DFT results

At the SevenNet-0 (machine-learned potential) level, sodium lanthanum titanate (NaLaTi2O6) (space group P4/mmm) (at 7.5 GPa) shows an average volume per atom of 11.5 Å³/atom.
According to hybrid DFT (HSE06), CoMgK2H6 (space group P-3m1) (at 10 GPa) has an average volume per atom of 10.7 Å³/atom.
According to DFT (r2SCAN), Al13C2 (space group R-3m) has an average volume per atom of 20.7 Å³/atom.
According to rVV10, C10H4N2S2 (space group P21/c) has an average volume per atom of 12.2 Å³/atom. In the lab, it shows a volume of 12.86 Å³/atom (293 K, diffraction).
According to DFT (r2SCAN), Be2BO3H (space group R-3c) (+1.5% biaxial strain in the (0001) plane) has an average volume per atom of 9.7 Å³/atom.
At the DFT-PBEsol level, ZnIr3V2 (space group P4/mmm) shows an average volume per atom of 13.5 Å³/atom.
At the DFT-PBEsol level, indium monoxide (InO) (space group P41212) shows an average volume per atom of 21.9 Å³/atom.
According to PET-OMAD-S (machine-learned potential), Zn3AsCl3 (space group Pm) has an average volume per atom of 25.1 Å³/atom.